Benchmark for CsZnPO4 (Pna21)

Volume
- calculated, HSE: 17.13 Å³/atom
- calculated, r²SCAN: 16.8 Å³/atom
- calculated, r²SCAN+rVV10: 16.43 Å³/atom
- experiment: 16.83 Å³/atom (diffraction)